Simulation summary

formula & symmetry & system & experiment & theory & remark & result \\
\hline
Pd₂GeSi & No. 4 & biaxially strained by +1.5% in the (100) plane & - & PET-OMAD-S (machine-learned potential) & - & volume 14.9 Å³ per atom \\
In₃GaSb₄ & No. 215 & - & - & PET-OMat-S (machine-learned potential) & - & Vickers hardness (empirical estimate) 2.785 GPa; longitudinal speed of sound in a polycrystal 3.382 km/s; transverse speed of sound in a polycrystal 1.854 km/s; elastic Debye temperature 188.4 K \\
SrAl₂Si₂ & No. 164 & - & - & SevenNet-l3i5 (machine-learned potential) & - & volume 22.8 Å³ per atom \\
InYAl₂N₄ & No. 111 & - & - & r²SCAN & - & electron effective mass 0.24 electron masses \\
WAsF & No. 187 & with the lattice vectors of WPF & - & rev-vdW-DF2 & - & computed band gap 0.00 eV \\
Cs₄As₃Cl₃ & No. 8 & - & - & PBEsol & - & formation energy -1.07 eV per atom \\
HfTi2Mo3N6 & P3m1 & - & - & SevenNet-l3i5 (machine-learned potential) & doubtful: it relaxed to a cell whose proportions differ from the given one's by over 8%; without LO-TO splitting & highest zone-center phonon 578 cm⁻¹ \\
zinc metasilicate & No. 155 & ε_[112̄0] = +3%, uniaxial & unstrained ZnSiO3 (C2/c): volume = 11.05 Å³/atom (diffraction) & rigid-ion Morse (force field) & - & volume 9.1 Å³ per atom \\
demicheleite-(Cl) (bismuth sulfochloride) & - & under 6 GPa pressure & BiSCl (Pnma) at ambient pressure: volume = 25.33 Å³/atom (diffraction) & PBE+D3 & - & volume 22.8 Å³ per atom \\
α-lithium gallate & - & - & - & LDA & - & formation energy -2.28 eV per atom \\
LiPtCdGa & No. 216 & - & - & PBE & - & volume 16.3 Å³ per atom \\
ScLaBiFeO6 & R3 & -0.75% uniaxial strain along [0001] & - & r²SCAN & not the ground state & volume 12.9 Å³ per atom \\
CdHgZn₂S₄ & No. 156 & biaxially strained by +1% in the (101̄0) plane & - & PBEsol & without LO-TO splitting & highest zone-center phonon 327 cm⁻¹ \\
B2PN & P-4m2 & -2.4% biaxial strain in the (001) plane & - & GW (G₀W₀@PBE) & - & computed band gap 1.22 eV \\
sodium hydroxide & No. 57 & biaxially strained by -0.75% in the (010) plane & unstrained NaOH (Cmcm): density = 2.03 g/cm³ & PBEsol & - & lattice constant a 3.068 Å; lattice constant b 6.052 Å; lattice constant c 6.157 Å; density 2.324 g/cm³; mean distance to the nearest neighbour 1.441 Å; shortest distance from H to its first shell of neighbours 0.988 Å \\
SrPbHfTiO₆ & No. 47 & - & - & PBEsol & - & lattice constant a 4.031 Å; lattice constant b 5.635 Å; lattice constant c 5.664 Å; density 7.965 g/cm³; mean distance to the nearest neighbour 2.140 Å; shortest distance from Ti to its first shell of neighbours 1.943 Å \\
BaTi3O6 & P4/mmm & - & - & r²SCAN & doubtful: it includes the strain energy of another functional's geometry & formation energy -3.00 eV per atom \\
gallium telluride & - & 2D slab & - & revTPSS & - & hole mass (harmonic mean over directions) 1.954 m_e \\
Mg6Zn2PN & P4/mmm & - & - & PBE & - & density 2.719 g/cm³; mean distance to the nearest neighbour 2.414 Å; lattice constant a 4.664 Å; lattice constant c 9.030 Å; mean distance from the P site to its 6 nearest neighbours 2.386 Å \\
CuSbCl₄ & No. 12 & - & - & PBE+D3(BJ) & - & electron effective mass 0.70 electron masses \\
GeSi₁₁ & No. 115 & - & - & LDA & doubtful & electron effective mass 0.26 electron masses \\
Li₂TiMoO₆ & No. 123 & - & - & PBE & - & lattice constant a 3.852 Å; lattice constant c 7.736 Å; density 3.671 g/cm³; mean distance to the nearest neighbour 1.990 Å; shortest distance from Li to its first shell of neighbours 2.313 Å; longest distance from Li to its first shell of neighbours 2.313 Å \\
WMoSe₆ & No. 38 & - & - & PBE & - & computed band gap 0.00 eV \\
CaMg₂Sb₂ & No. 164 & ε_[112̄0] = +1%, uniaxial & - & PBE & - & energy relative to the unstrained cell 0.573 meV/atom; uniaxial stress, positive in tension 0.643 GPa \\